Computed values

At the DFT-r2SCAN level, NbWPt₂ in No. 47 shows a cell volume per atom of 15.7 Å³/atom. At the DFT-PBEsol level, ordered Sc₀.₅Ga₀.₂₅Al₀.₂₅N in No. 123 shows a lowest optical-branch frequency at the BZ center (negative for an imaginary mode) of 115.3 cm⁻¹. According to MACE-MPA-0 (machine-learned potential), VSb₂ in No. 140 has a cell volume per atom of 20.3 Å³/atom. Measurements on it find a volume of 20.18 Å³/atom (293 K, diffraction). At the optB88-vdW level, RbCdIrBr4Cl2 in C2 shows a cell volume per atom of 32.7 Å³/atom.